Computed values

- Ac3Cu2O9Rh (space group C2/m): r²SCAN mean atomic volume 12.5 A^3/atom
- Pd2YZn2 (space group I4/mmm): r²SCAN mean atomic volume 18.0 A^3/atom
- Bi3SbTe2 (space group C2/c): r²SCAN+rVV10 mean atomic volume 32.6 A^3/atom
- NP3Sc8Se3 (space group R-3m): r²SCAN mean atomic volume 19.7 A^3/atom
- Ni3PdSc4 (space group R-3m): r²SCAN mean atomic volume 16.2 A^3/atom
- NH4La(C2O4)2 (space group P21/c): r²SCAN+rVV10 mean atomic volume 10.4 A^3/atom
- C40H24N2Ni2O10 (space group P-1): r²SCAN+rVV10 mean atomic volume 11.2 A^3/atom
- Ag4Si (space group P-421c): r²SCAN mean atomic volume 17.6 A^3/atom
- Ag7ClF2S2 (space group Imm2): r²SCAN mean atomic volume 18.0 A^3/atom
- Ti5NbRh2 (space group I4/mmm): r²SCAN mean atomic volume 15.7 A^3/atom
- Pd4Pt3Zn (space group C2/m): r²SCAN mean atomic volume 14.9 A^3/atom
- B2Co2Sm (space group I4/mmm): r²SCAN mean atomic volume 12.3 A^3/atom
- S3TiTl2 (space group P21/m): r²SCAN+rVV10 mean atomic volume 23.2 A^3/atom
- AcBr6MnRb (space group P-31c): r²SCAN+U+rVV10 mean atomic volume 37.9 A^3/atom
- LaPtSnSi (space group P21/m): r²SCAN mean atomic volume 22.6 A^3/atom
- Pt5TaTi2 (space group Ibam): r²SCAN mean atomic volume 15.7 A^3/atom
- C10H10Br4 (space group P21/c): r²SCAN+rVV10 mean atomic volume 12.2 A^3/atom [experiment: volume 12.87 Å³/atom (298 K, diffraction)]
- Mg3SrZn2 (space group P6/mmm): r²SCAN mean atomic volume 23.6 A^3/atom
- Ca2Cu3P4Pd (space group P-4m2): r²SCAN mean atomic volume 16.1 A^3/atom
- Li3Tl2 (space group R-3m): r²SCAN mean atomic volume 19.6 A^3/atom
- C13H12CrO5 (space group P-1): r²SCAN+rVV10 mean atomic volume 9.5 A^3/atom
- CSc3Si (space group P4/mbm): r²SCAN mean atomic volume 17.3 A^3/atom
- AuPt9V2 (space group P4/mmm): r²SCAN mean atomic volume 15.1 A^3/atom
- BrCl5Ru2 (space group Pmmn): r²SCAN+rVV10 mean atomic volume 22.9 A^3/atom
- CrNbZr (space group Imma): r²SCAN mean atomic volume 18.4 A^3/atom
- Y4Ir7Ge6 (space group Im-3m): r²SCAN mean atomic volume 17.2 A^3/atom
- WNi8Ir2 (space group P-1): r²SCAN mean atomic volume 11.6 A^3/atom
- AuBaGa2Ge (space group I-4m2): r²SCAN mean atomic volume 22.8 A^3/atom
- AgMg3Pd12 (space group P4/mmm): r²SCAN mean atomic volume 15.2 A^3/atom
- SrAu3Al3 (space group P21/m): r²SCAN mean atomic volume 20.9 A^3/atom
- La2FePdSi4 (space group Amm2): r²SCAN mean atomic volume 19.1 A^3/atom
- FeGe (space group I4/mmm): r²SCAN mean atomic volume 14.6 A^3/atom [experiment: FeGe (P213): volume 12.89 Å³/atom (diffraction)]